| Compound | Symmetry | Theory | Result | measured |
|---|---|---|---|---|
| orthorhombic Fe$_7$C$_3$ | Pnma | MS2 | magnetic moment 1.36 μB/atom | - |
| akimotoite (MgSiO$_3$) | - | BEEF-vdW | volume 9.1 Å³/atom | volume 8.75 Å³/atom (diffraction) |
| A15 V$_3$Ir | Pm$\bar{3}$n | LAK | formation energy -0.55 eV/atom | - |
| double perovskite Cs$_2$NaFeCl$_6$ | - | r²SCAN+rVV10 | computed least direct gap 1.66 eV | band gap 2.07 eV |
| hexagonal CrH | P6$_3$/mmc | PBE+D3 | bulk modulus 267 GPa | bulk modulus 248 GPa (298 K, DAC XRD compression) |
| YBCO (Ba2YCu3O7) | - | RPBE | magnetic moment 0.00 μB/atom | - |
| LuSi | Cmcm | PET-OMATPES (a learned potential that was trained on r²SCAN), at its own relaxed structure and not DFT's | volume 20.0 Å³/atom | - |
| IrSn$_2$ | Fm$\bar{3}$m | DFT (LDA) | lattice constant a 6.303 Å | a = 6.34 Å (cF12) |
| AuCu3-type UAl$_3$ | - | B3LYP | formation energy -0.57 eV/atom | formation enthalpy -27.3 kcal/mol, or -0.296 eV/atom (298 K) |
| orthorhombic KCN | Pmmn | PBE0 | volume 23.1 Å³/atom | - |
| CsCl-type HfRh | - | DFT (LDA) | formation energy -0.82 eV/atom | formation enthalpy -191.6 kJ/mol, or -0.9929 eV/atom (experimental value quoted from Topor and Kleppa) |
| vacancy-ordered double perovskite Cs2TeBr6 | Fm-3m | HSE06+D3 | computed band gap 2.52 eV | optical gap 2.2 eV (optical) |